Simulation summary

With MACE-MPA-0 (machine-learned potential), we obtain for Hf2CoPd3Si4 [C222] an enthalpy of formation of -0.72 eV atom⁻¹. Calculations on InAl5P6 [Cm] with DFT-PBE (remark: doubtful) yield a me* of 0.35 m_0. With DFT-PBE, we obtain for Ga4PAs3 [Cm] an enthalpy of formation of -0.36 eV atom⁻¹. Calculations on CsCu3S2 [C2/m] with DFT-r2SCAN yield an enthalpy of formation of -0.59 eV atom⁻¹. With SCAN, we obtain for cubic zirconium oxide [Fm-3m] a volume of 11.0 A^3/atom. When it is measured, the volume is 10.99 Å³/atom (diffraction). With revPBE, we obtain for Ag4CuAl5 [P-6m2] (-2.25% uniaxial strain along [0001]) (remark: doubtful) a strain energy of 4.429 meV atom⁻¹. With DFT (LDA), we obtain for MnVO4 [P21/c] a mean density of states in a window of roughly ±0.4 eV centred on EF of 0.525 states/eV per atom, a spin polarization near the Fermi level of -4.30 % and a largest local spin magnetic moment μ_spin of 2.707 Bohr magnetons. With DFT-PBE, we obtain for BaPbSn2O6 [P4/mmm] (uniaxial [110] strain of -2%) a me* of 0.21 m_0.